{"compound": "As4O4SeTe", "space_group": "C2/m, no. 12", "method": "PBE+D3(BJ)", "average distance from the As site to its first coordination shell [Å]": 2.161}
{"compound": "ordered Ge1.5Si0.5C", "space_group": "P63/mmc, no. 194", "method": "LDA", "DOS within ~0.4 eV of E_F [states/eV per atom]": 0.274}
{"compound": "TaNbCo4", "space_group": "P-6m2", "system": "+1.2% biaxial strain in the (0001) plane", "method": "PBE", "total magnetic moment per atom [Bohr magnetons per atom]": 0.3}
{"compound": "ordered Sn0.25Ge0.75Te", "space_group": "Cm, no. 8", "method": "PBEsol", "cell length a [Å]": 12.05, "lattice constant b [Å]": 8.464, "lattice constant c [Å]": 4.279, "ρ [g/cm³]": 6.447, "mean NN distance [Å]": 2.874, "lattice angle β of the conventional cell [°]": 90.97}
{"compound": "GeSi2N4", "space_group": "Cc, no. 9", "system": "+0.5% uniaxial strain along [010]", "method": "PBE", "remark": "doubtful", "harmonic mean of the directional hole effective masses [mₑ]": 1.367}
{"compound": "In3GaAs4", "space_group": "R3m", "method": "r2SCAN", "remark": "doubtful: it includes the strain energy of another functional's geometry", "ΔE_f [eV/atom]": -0.4}
{"compound": "AuAg3", "space_group": "Cmmm", "system": "+1.5% uniaxial strain along [001]", "method": "rSCAN", "DOS within ~0.2 eV of E_F [states/eV per atom]": 0.266}
{"compound": "ordered InP0.375As0.625", "space_group": "Pm, no. 6", "method": "rSCAN", "harmonic mean of the directional hole effective masses [mₑ]": 0.070}
{"compound": "barium cobalt tungsten oxide Ba2CoWO6", "space_group": "Fm-3m, no. 225", "system": "+1.5% biaxial strain in the (001) plane", "method": "PBEsol", "DOS within ~0.2 eV of E_F [states/eV per atom]": 0.446, "DOS spin polarization near E_F [%]": -99.86, "maximum local spin moment [μ_B]": 2.586, "energy relative to the unstrained structure [meV/atom]": 2.560, "mean biaxial stress (tension positive) [GPa]": 2.314, "measured": "Ba2CoWO6 (Fm-3m): ordered moment 2 μB (for Co, at 2 K, by neutron diffraction, on a powder)"}
{"compound": "ordered In0.5Al0.5P", "space_group": "P-4m2, no. 115", "system": "+0.8% biaxial strain in the (001) plane", "method": "PW91", "average volume per atom [Å³ per atom]": 24}
{"compound": "sodium manganese arsenide NaMnAs", "space_group": "P4/nmm, no. 129", "method": "PBEsol", "bulk modulus [GPa]": 42}
{"compound": "Ta3N5 (tritantalum pentanitride)", "space_group": "Imm2, no. 44", "system": "-3% biaxial strain in the (001) plane", "method": "LDA", "average volume per atom [Å³ per atom]": 11, "measured": "unstrained Ta3N5 (Cmcm): volume 12.82 Å³/atom (diffraction)"}
{"compound": "pyrite-type osmium(IV) sulfide", "method": "PET-MAD-S 1.6 (machine-learned potential)", "ΔE_f [eV/atom]": -0.5, "measured": "formation enthalpy -147.7 kJ/mol, or -0.5103 eV/atom (cubic, 298 K)"}
{"compound": "In8TeSeS6", "space_group": "Cm, no. 8", "system": "-1.5% biaxial strain in the (010) plane, other dimensions held", "method": "PBE", "mean NN distance [Å]": 2.567, "distance from selenium to the closest atom in its first coordination shell [Å]": 2.653, "maximum distance from Se to its first-shell neighbors [Å]": 2.687}
{"compound": "lithium manganese iron oxide LiMn3Fe2O8", "space_group": "R3m, no. 160", "method": "SevenNet-l3i5 (machine-learned potential)", "average volume per atom [Å³ per atom]": 11}
{"compound": "sodium tantalum niobium oxide Na2TaNbO6", "space_group": "R3, no. 146", "method": "revPBE", "conduction-band effective mass [mₑ]": 0.62}
{"compound": "ordered Sc0.5Al0.5N", "space_group": "Pna21, no. 33", "system": "-1.5% biaxial strain in the (100) plane", "method": "LDA", "conduction-band effective mass [mₑ]": 1.02}
{"compound": "ferroelectric LiTaO3", "space_group": "R3c", "system": "-1.2% biaxial strain in the (11-20) plane", "method": "PET-OMAD-S (machine-learned potential)", "average volume per atom [Å³ per atom]": 10, "measured": "unstrained LiTaO3 (R3c): volume 10.56 Å³/atom (diffraction)"}
{"compound": "tungsten manganese iron boride W4MnFeB4", "space_group": "P4/m, no. 83", "method": "r2SCAN", "remark": "doubtful: it includes the strain energy of another functional's geometry", "ΔE_f [eV/atom]": -0.4}
{"compound": "VMoGeSi3", "space_group": "Amm2, no. 38", "system": "at 1.5 GPa", "method": "PET-OMAD-S (machine-learned potential)", "average volume per atom [Å³ per atom]": 13}
{"compound": "NiAl2 intermetallic", "space_group": "I4/mmm, no. 139", "system": "+6.75% shear strain between [001] and [100]", "method": "PBE", "DOS within ~0.2 eV of E_F [states/eV per atom]": 0.276, "average v_F [10⁵ m/s]": 7.722, "energy relative to the unstrained structure [meV/atom]": 20.58, "τ_shear [GPa]": 7.066}
{"compound": "ordered W0.5Mo0.5O3", "system": "two-dimensional crystal, +1% uniaxial strain along a shortest lattice vector", "method": "revTPSS", "remark": "doubtful", "valence band maximum below the vacuum level [eV]": 8.1}
{"compound": "Nb2W2As3P5", "space_group": "Cm, no. 8", "system": "+2% uniaxial strain along [010], other dimensions held", "method": "r2SCAN", "remark": "doubtful: the average over energy may be far from the value at the Fermi level itself, and can even change the other way", "DOS within ~0.4 eV of E_F [states/eV per atom]": 0.296}
{"compound": "hexagonal zinc monosulfide", "system": "-1.5% uniaxial strain along [1-100]", "method": "PET-OMAD-S (machine-learned potential)", "energy relative to the unstrained structure [meV/atom]": 1.303, "applied uniaxial stress (σ > 0 for tension) [GPa]": -1.433}